* RhCo (space group R-3m, #166), -1% uniaxial strain along [11-20]: CHGNet 0.3.0 (machine-learned potential) elastic strain energy 0.627 meV per atom, uniaxial stress (tension positive) -1.562 GPa
* stannite-type copper zinc tin sulphide: r2SCAN meta-GGA cell volume per atom 19.8 Å^3/atom; vs measured: Cu2ZnSnS4 (I-4): volume 20.02 Å³/atom (293 K, diffraction)
* KLiTa2O6 (space group R3): HSE06@PBE theoretical minimum direct energy gap 4.669 eV
* MnBi₂S₄, two-dimensional crystal, +1% biaxial strain in its plane: AM05 electron affinity 4.60 eV
* sodium yttrium tetrafluoride (space group R-3m, #166): DFT (PBE) electron effective mass 0.57 m_e
* TaCrMo₂N₄ (space group P-6m2, #187), -2.25% uniaxial strain along [11-20]: DFT (PBEsol) mean transverse normal strain 0.513 %
* anatase TiO2 (space group I41/amd), -0.5% biaxial strain in the (110) plane: RPBE cell volume per atom 11.9 Å^3/atom; vs measured: unstrained TiO2 (I41/amd): volume 12.01 Å³/atom (diffraction)
* SnHgSe2 (space group P-6m2), on the lattice of PbHgSe2: PBE+D3(BJ) average nearest-neighbor distance ⟨d_NN⟩ 2.708 Å, ⟨d_NN⟩ (Sn site, 3-fold coordination) 2.830 Å
* In₃Al₃N₅P (space group P3m1, #156), on the lattice of Ga3Al3N5P: r2SCAN meta-GGA DOS near E_F (about ±0.4 eV) 0.022 states/eV per atom
* Cu3Sn (space group P63/mmc): DFT (PBEsol) cell volume per atom 13.8 Å^3/atom; vs measured: Cu3Sn (Cmcm): volume 14.29 Å³/atom (293 K, diffraction)
* GdRh₄B₄ (space group P4₂/nmc, #137): PBE+U cell volume per atom 11.9 Å^3/atom
* Hf₃NbO₈ (space group Amm2, #38): DFT (PBEsol) cell volume per atom 10.7 Å^3/atom